Within MACE-MPA-0 (machine-learned potential), Rh$_3$MgB (Amm2, orthorhombic) is found to have a volume of 13.6 Å³/atom.
Within HSE, K2PbSeSO8 (R3m) is found to have a highest zone-centre vibration of the computed cell of 1153 cm⁻¹.
Experimentally, unstrained SnZnCu2S4 (I-4) has a highest zone-centre phonon of 352 cm⁻¹ (single crystal, polarised Raman scattering). Within PET-OMat-S (machine-learned potential), stannite SnZnCu$_2$S$_4$ ([100] axis strained uniaxially by +2.25%) (remark: without LO-TO splitting) is found to have a highest zone-center phonon of 324 cm-1.
Within HSE, CuGeBiTe (R3m) is found to have a computed band gap of 0.00 eV.
MnFe2ZnN (P4/mmm) (-1% biaxial strain in the (110) plane) was studied in HSE, where its magnetic moment equals 1.72 μB/atom.
ZnGePAs (R3m, rhombohedral) was studied in GGA-PBEsol, where its elastic constant C33 equals 132.6 GPa, its elastic constant C44 equals 31.88 GPa, its Poisson's ratio (Hill average) equals 0.277, its longitudinal speed of sound in a polycrystal equals 4.997 km/s, its transverse speed of sound in a polycrystal equals 2.774 km/s and its elastic Debye temperature equals 332.8 K.
PdRb$_2$F$_6$ (P$\bar{3}$m1, trigonal) was studied in vdW-DF2, where its shear modulus (Hill average) equals 12.71 GPa, its Young's modulus (Hill average) equals 33.40 GPa, its elastic constant C11 equals 58.10 GPa, its elastic constant C12 equals 22.99 GPa and its elastic constant C13 equals 17.76 GPa.
Nb$_3$Ta$_2$C$_2$N$_3$ (P$\bar{6}$m2, hexagonal) (fixed Ta$_2$Mo$_3$C$_2$N$_3$ cell) was studied in HSE, where its computed band gap equals 0.00 eV.
SnCuPdLu (F$\bar{4}$3m, cubic) was studied in HSE12s, where its lowest optical phonon at the zone centre (negative if imaginary) equals 95.92 cm⁻¹.
Within GGA-PBEsol, GaRhSr (P4/nmm, tetragonal) (-1.5% isotropic strain within the (001) plane) is found to have a lowest optical phonon at the zone centre (negative if imaginary) of 92.58 cm⁻¹.
Within SG4, RbAlTe2 (I4/mcm) is found to have a bulk modulus of 19 GPa.
CdCa$_2$TeO$_6$ (R3, rhombohedral) was studied in r²SCAN, where its lowest optical phonon at the zone centre (negative if imaginary) equals 126.6 cm⁻¹, its mean electronic relative permittivity equals 3.770, its long-wavelength refractive index (mean over directions) equals 1.942 and its birefringence (extraordinary less ordinary index) equals -0.024.
Within HSE12s, Al$_3$In$_2$P$_4$As (R3m, rhombohedral) is found to have a computed band gap of 1.29 eV.
AlCuCa (P$\bar{6}$m2, hexagonal) was studied in r²SCAN, where its volume equals 21.4 Å³/atom.
Ru$_6$AlNb$_2$Ti$_3$ (C2/m, monoclinic) was studied in GAM, where its volume equals 14.8 Å³/atom.
Within BEEF-vdW, H$_3$SBr (R3m, rhombohedral) (remark: doubtful: it relaxed to a cell whose proportions differ from the given one's by over 8%) is found to have a computed smallest direct gap of 4.505 eV.
MgTiRhGa (F-43m) was studied in GGA-PBEsol, where its formation energy equals -0.53 eV/atom.
Ag$_2$POF$_5$ (Imm2, orthorhombic) was studied in GW (G0W0@r²SCAN), where its computed smallest direct gap equals 5.314 eV.
Within r²SCAN+D3(BJ)-ATM, ZnCdBe$_2$O$_4$ (P3m1, trigonal) is found to have a hole mass (harmonic mean over directions) of 1.097 m_e.
Within r²SCAN, stannite-type ZnAg$_2$GeSe$_4$ is found to have a formation energy of -0.37 eV/atom.
Al4Si3GeP4 (Cm) was studied in r²SCAN, where its mean distance from Si to its 4 nearest neighbours equals 2.381 Å and its mean distance from Ge to its 4 nearest neighbours equals 2.384 Å.
Nb$_2$CN (Amm2, orthorhombic) was studied in SOGGA, where its formation energy equals -0.77 eV/atom.
ordered Mg$_{0.75}$Zn$_{0.25}$Se (Amm2, orthorhombic) (-2% isotropic strain within the (010) plane) was studied in r²SCAN+D4, where its mean electronic relative permittivity equals 4.503 and its long-wavelength refractive index (mean over directions) equals 2.122.
MnFe (P-6m2) was studied in r²SCAN, where its bulk modulus equals 317 GPa.